[PBE0@PBE] BiSbSe2Te in C2/m, sheet, 1 layer: ionization energy = 6.19 eV
[PBE0@PBE] ZrO2 in P42/nmc, (100) surface, 9.0 Å film: theoretical lowest direct bandgap = 5.707 eV [measured: ZrO2 (tetragonal, P42/nmc): smallest direct gap = 5.87 eV (film, nanostructure, 5 nm layers in Al2O3 nanolaminate, Al2O3 absorption subtracted, optical transmission and reflection)]
[PBE] SnSiO4 in I4_1/amd, (110) surface, 9.3 Å film: surface energy γ = 0.95 J/m^2
[PBEsol] PtPdSi2 in Pmc21: volume = 14.7 Å³ per atom
[HSE06] PtS in P4_2/mmc, (101) surface, 9.0 Å film: theoretical lowest direct bandgap = 1.409 eV [measured: bulk PtS (P42/mmc): optical gap = 1.4 eV (at an unstated temperature, by diffuse reflectance)]
[PBEsol] Mn2ZnAl in P4/mmm, (110) surface, 3.8 Å film: surface energy γ = 2.06 J/m^2
[PBE] ScIn2AlO6 in P-6m2, nitrogen incorporated on the oxygen sublattice (next to 3 Al), 1 in 18: net spin magnetisation per cell = 1 μ_B, largest atomic spin magnetic moment = 0.607 μ_B
[PBEsol] SnSi5Ge6 in Pmm2, aluminum incorporated on the silicon sublattice (site 2 of 3), 1 in 10: lattice constant a = 3.996 angstrom, cell parameter along the b axis = 11.97 angstrom, c = 5.684 angstrom, average distance from the impurity site to the 4 nearest atoms = 2.459 angstrom, change in cell volume per atom = 0.898 %
[PBEsol] NaLiY2Se4 in C2/m, (010) surface, 8.1 Å film: ionization energy = 4.99 eV
[rev-vdW-DF2] TiMoS4 in R3m, arsenic incorporated on the sulfur sublattice (site 2 of 4), 1 in 16: substitutional energy = 2.23 eV
[PBE] Fe4Ni in I4/m, (110) surface, 9.0 Å film: total magnetic moment per atom = 2.35 μB per atom
[r2SCAN] P, Sb substituting for P in a sheet, 3.12% Sb (remark: doubtful): CBM depth below vacuum = 4.34 eV
[PBE] Ca2Mg2CdO5 in Immm (remark: doubtful: it includes the strain energy of another functional's geometry): energy of mixing ΔE_mix (reference states: Mg4CdO5 and Ca4CdO5, both in space group Immm) = 36.37 meV/atom
[PBE] SiGe3N4O2 in P1 (remark: doubtful): directional harmonic mean hole mass ⟨1/m_h*⟩⁻¹ = 2.646 m₀
[HSEsol] SnSi5C6 in P3m1, P substituting for C (site 6 of 6), 1 in 24: theoretical largest eigenvalue gap in the neighborhood of the Fermi level = 0.661 eV, theoretical electronic gap between occupied and empty levels = 0.000 eV
[PBE] MgBe4Au3 in R3, neutral vacant gold site, 32-atom cell (remark: doubtful: a reported test of magnetic order or of stability may not show what is said of it): largest displacement magnitude among host-lattice atoms = 1.185 angstrom
[PET-MAD-S 1.6 (machine-learned potential)] NbAs in I4_1md, (100) surface, 3.5 Å film: surface energy γ = 1.87 J/m^2
[PBE] TiMoC in P3m1, (11-20) surface, 7.5 Å film: mean nearest-neighbor separation = 2.057 angstrom, film thickness (nucleus to nucleus) = 5.979 angstrom, minimum atomic pair distance r_min = 1.991 angstrom
[PET-OMat-S (machine-learned potential)] Si2CGe in P3m1, antimony incorporated on the germanium sublattice, 1 in 9: substitutional energy = 1.52 eV
[PBE+D3(BJ)] Pd3P2S8 in P-3m1, neutral sulfur antisite on the palladium site, 26-atom cell, from the pure elements: energy of formation = 1.59 eV
[PBE] LaB12 in Fm-3m, (001) surface, 11.4 Å film: work function = 4.77 eV
[rVV10] SnCuO2 in P4mm: lattice constant a = 3.864 angstrom, c = 4.331 angstrom
[PBEsol] In5P4Sb in I-4m2, (100) surface, 8.5 Å film: theoretical band gap E_g = 0.72 eV
[PBE] Hf5ZrN6 in P-62m, (10-10) surface, 9.5 Å film: surface energy γ = 2.52 J/m^2
[PBEsol] InAlCTe in R3m, (11-20) surface, 3.6 Å film: theoretical band gap E_g = 0.93 eV
[PBE0@PBE] Ga2AlP2As in Cm: theoretical band gap E_g = 2.77 eV
[PBE] K4BePAs in R3m, (11-20) surface, 8.5 Å film: CBM depth below vacuum = 2.50 eV
[PBE] ScInO3 in R-3: heat of formation = -2.49 eV atom⁻¹
[LDA+SOC] InGaSe2 in P6_3mc, sheet, 3 layers (remark: doubtful): ionization energy = 5.85 eV
[r2SCAN] BaSrZr2O6 in R3m: volume = 14.6 Å³ per atom
[SCAN] Y2AlGaO6 in R-3 (remark: doubtful: it includes the strain energy of another functional's geometry): energy of mixing ΔE_mix (reference states: YAlO3 and YGaO3, both in space group R-3c) = 3.095 meV/atom
[HSE06@PBE] BiTeCl in P63mc, sheet, 3 layers: theoretical lowest direct bandgap = 1.049 eV [measured: bulk BiTeCl (polar hexagonal layered, P63mc): band gap = 0.7 eV (optical spectroscopy)]